Calculated properties

Within GFN1-xTB (tight binding), Rh$_7$Ir in Fm$\bar{3}$m, #225 is found to have an average volume per atom of 14.3 Å3/atom.
Ti4AlC2O in P-6m2 was studied in PBEsol (remark: without LO-TO splitting), where its ω$_{max}$(Γ) equals 690 cm-1.
Al$_4$Ru$_2$PtCo in P4mm, #99 was studied in HSE06, where its D(E) averaged from about 0.2 eV below to about 0.2 eV above E$_F$ equals 0.264 states/eV per atom.
Within PET-OMat-S (machine-learned potential), L21 Pd$_2$MnSb is found to have a lowest optical phonon frequency at Γ (imaginary shown as negative) of 88.33 cm-1.
Al2PSb in I-42d (-2.4% uniaxial strain along [100]) was studied in r²SCAN, where its effective mass of electrons equals 0.34 m0.
Within PBEsol, LiScO$_2$ (lithium scandate) in R$\bar{3}$m, #166 is found to have a heat of formation of -2.91 eV per atom.
SrMg2P2O8 in R-3 was studied in mBJ, where its effective mass of electrons equals 0.51 m0.
Si$_4$H$_8$N$_2$S$_2$ in C2/c, #15 was studied in DD-r2SCANH, where its computed energy band gap equals 5.71 eV.
NiPt$_7$ in Fm$\bar{3}$m, #225 (ferromagnetic) was studied in AM05, where its D(E) averaged from about 0.4 eV below to about 0.4 eV above E$_F$ equals 1.454 states/eV per atom, its spin polarisation in the vicinity of the Fermi level equals -21.14 % and its maximum local spin moment equals 0.880 Bohr magnetons.
Within MS1, Ti4MgSiC2 in P-6m2 is found to have a heat of formation of -0.63 eV per atom.
Within WC, IrCoTa in P6$_3$/mmc, #194 is found to have a D(E) averaged from about 0.2 eV below to about 0.2 eV above E$_F$ of 0.726 states/eV per atom.
Within PET-OMAD-S (machine-learned potential), W$_5$Ta$_4$Hf in P4/mmm, #123 is found to have a bulk modulus B$_0$ of 212 GPa.
Cu$_2$Cs$_4$PSb in Amm2, #38 was studied in PET-OMat-S (machine-learned potential), where its average volume per atom equals 37.6 Å3/atom.
Within PBEsol, Hg$_3$SSe$_2$ in P3m1, #156 (uniaxial ε_[0001] = +2%, ε$_⊥$ = 0) is found to have a computed energy band gap of 0.00 eV.
Within r²SCAN, Cd6S2Se3Te in Pm (+0.8% uniaxial strain along [001]) is found to have an average volume per atom of 28.8 Å3/atom.
GaS (gallium(II) sulfide) in R$\bar{3}$m, #166 (-2% biaxial strain parallel to (10$\bar{1}$0)) was studied in MN12-SX, where its computed energy band gap equals 2.46 eV. In experiments on GaS (3-layer polytype, R-3m), the band gap is 2.55 eV (film, room-temperature photoluminescence).
Ca2C in Fm-3m was studied in vdW-DF-cx, where its Voigt–Reuss–Hill shear modulus equals 29.93 GPa, its Young's modulus E in the Hill approximation equals 76.54 GPa, its elastic stiffness c11 equals 153.4 GPa, its elastic stiffness c12 equals 9.80 GPa and its elastic stiffness c44 equals 15.10 GPa.
Sn$_3$GeSi$_8$ in Cm, #8 (uniaxial ε_[001] = -2.25%, ε$_⊥$ = 0) was studied in PBEsol, where its D(E) averaged from about 0.4 eV below to about 0.4 eV above E$_F$ equals 0.120 states/eV per atom, its strain energy E$_s$ equals 4.224 meV per atom and its uniaxial stress (+ tensile, − compressive) equals -2.411 GPa.
IrBaSiO$_6$ in P312, #149 was studied in r²SCAN, where its lattice parameter along the a axis equals 4.993 Å, its lattice constant c equals 5.799 Å, its density equals 6.018 g/cm^3, its average nearest-neighbor distance equals 1.907 Å, its shortest center-to-vertex distance in the Ba coordination polyhedron equals 2.670 Å and its longest center-to-vertex distance in the Ba coordination polyhedron equals 2.670 Å.
Within Hartree-Fock, GaMgF$_5$ in C2/c, #15 is found to have a computed energy band gap of 18.49 eV.
Within PBEsol, Pd$_3$Rh$_2$ in R$\bar{3}$m, #166 (at a pressure of 4 GPa) is found to have an average volume per atom of 13.9 Å3/atom.
C$_2$H$_6$N$_{10}$O$_2$ in P$\bar{1}$, #2 (under biaxial strain of +2% in the (001) plane, other dimensions fixed) was studied in TASK (remark: doubtful), where its hole effective mass (harmonic mean over directions) equals 6.184 m0.
Within SevenNet-l3i5 (machine-learned potential), PdTa in P4/mmm, #123 is found to have an average volume per atom of 16.5 Å3/atom.
Within HSE06+D3(BJ), C2H9N4Te4P in Cc (at 2.5 GPa) is found to have a computed minimum direct band gap of 1.846 eV and a hole effective mass (harmonic mean over directions) of 0.807 m0.